Calculated properties

| compound | space group | case | theory | remark | result | lab value |
|---|---|---|---|---|---|---|
| Na₆CrFeSi₂C₂O₁₄ | Pm, monoclinic | shear strain of +0.75% between the [010] and [100] directions | HSE06 | not the ground state | nearest-neighbor distance averaged over all atoms 1.693 Å; shortest C nearest-neighbour distance 1.262 Å; longest C bond length in the first coordination shell 1.290 Å | - |
| UAuSb2 | P4/nmm | +1% biaxial strain in the (001) plane | HSEsol | - | near-Fermi-level density of states (DOS, window half-width ≈ 0.4 eV) 0.460 states/eV per atom | - |
| Ba3GeO | Pm-3m | on the lattice of Ba3SiO | HSE06 | - | calculated energy gap 0.00 eV | unstrained Ba3GeO (orthorhombic inverse perovskite, Pnma): band gap = 0.58 eV (ceramic, 300 K, diffuse reflectance) |
| Ba₃SnTe₄ | Pmm2, orthorhombic | - | LDA | doubtful: it includes the strain energy of another functional's geometry | ΔH_f -1.34 eV atom⁻¹ | - |
| Pb₂ZnO₂Cl₂ | C2/m, monoclinic | (001)-plane biaxial strain: +3%, cell clamped out of plane | HSE06 | - | calculated energy gap 3.51 eV | - |
| Pr₂S₂Te | I4/mmm, tetragonal | - | LDA | - | maximum local spin moment 2.018 μ_B | - |
| Fr₂NaLiSe₂ | P4̄m2, tetragonal | - | r²SCAN | - | mean atomic volume 32.8 Å3/atom | - |
| Ba₂Ag₄In₃Ga | P4̄m2, tetragonal | uniaxial strain ε = +1% along [110] | r²SCAN | - | mean atomic volume 26.3 Å3/atom | - |